Simulation summary

With DFT-PBEsol, we obtain for AlB2 in P6/mmm (+2.25% biaxial strain in the (10-10) plane) a volume of 8.8 Å³ per atom.
With WC, we obtain for Au in Fm-3m, no. 225 a volume of 17.4 Å³ per atom. In experiments on it, the volume is 16.96 Å³/atom (diffraction).
Calculations on B1 PbSe with SCAN yield a volume of 29.1 Å³ per atom. Experimentally, it has a volume of 28.67 Å³/atom (298 K, diffraction).
With DFT-PBE, we obtain for Mg₃ZnO₄ in Pm-3m, no. 221 (+1% equibiaxial strain in (001)) a volume of 9.9 Å³ per atom.
With DFT-PBEsol, we obtain for CoTe₂ in Pa-3, no. 205 a volume of 20.1 Å³ per atom. Measurements on CoTe2 (Pnnm) find a volume of 21.60 Å³/atom (diffraction).
Calculations on Sc₂GaAl₃N₆ in Cm, no. 8 (+2% uniaxial strain parallel to [001]) with DFT-PBEsol yield a volume of 11.9 Å³ per atom.
With DFT-PBE, we obtain for W2MoSi4Ge2 in C2 a volume of 14.2 Å³ per atom.
With DFT-PBE, we obtain for Y₂ZnO₄ in R3m, no. 160 (-1.5% equibiaxial strain in (11-20)) a volume of 14.5 Å³ per atom.
Calculations on LiBaAs in P-6m2, no. 187 with DFT-PBE yield a volume of 27.3 Å³ per atom.
Calculations on Zn₄GeSiO₈ in P3m1, no. 156 with DFT-PBEsol yield a volume of 10.9 Å³ per atom.
Calculations on W₄Se₇Te in Cm, no. 8 (+1.2% equibiaxial strain in (100)) with PBE+D3(BJ) yield a volume of 20.8 Å³ per atom.
Calculations on Ge₃SiO₈ in C2/m, no. 12 (-2.4% uniaxial strain parallel to [001]) with rev-vdW-DF2 yield a volume of 9.1 Å³ per atom.
With DFT-r2SCAN, we obtain for AuAgTe4 in P2/c a volume of 29.4 Å³ per atom. In experiments on it, the volume is 27.76 Å³/atom (diffraction).
Calculations on half-Heusler LuPtSb with DFT-PBE yield a volume of 23.4 Å³ per atom.
Calculations on gray As in R-3m, no. 166 with PW91 yield a volume of 22.6 Å³ per atom. When it is measured, the volume is 21.30 Å³/atom (4 K, diffraction).
Calculations on HfSi₅N₈ in R-3m, no. 166 with GFN1-xTB (tight binding) yield a volume of 9.4 Å³ per atom.
Calculations on SnSiO₄ in C2, no. 5 (at a pressure of 2 GPa) with DFT-PBEsol yield a volume of 16.3 Å³ per atom.
With PET-OMAD-S+D3(BJ) (machine-learned potential), we obtain for Ga₃Al₄NAs₆ in R3m, no. 160 a volume of 20.3 Å³ per atom.
With MACE-MPA-0 (machine-learned potential), we obtain for CrTi₆C₄Al in P-6m2, no. 187 (-0.5% equibiaxial strain in (0001)) a volume of 12.4 Å³ per atom.
With DFT-PBE, we obtain for Fe₃CoPt₄Ni₄ in Pmm2, no. 25 (+1% uniaxial strain parallel to [100]) a volume of 13.0 Å³ per atom.
With DFT-r2SCAN, we obtain for Tl₂LiSbI₆ in Fm-3m, no. 225 a volume of 40.8 Å³ per atom.
Calculations on zincblende MgS with CHGNet 0.3.0 (machine-learned potential) yield a volume of 23.1 Å³ per atom. Experiment gives MgS (Fm-3m) a volume of 17.61 Å³/atom (diffraction).
Calculations on L10 NiCu in P4/mmm, no. 123 with WC yield a volume of 10.8 Å³ per atom.
Calculations on Sn₃As₂ in Pn-3m, no. 224 (at a pressure of 1.5 GPa) with PET-OMat-S (machine-learned potential) yield a volume of 30.5 Å³ per atom.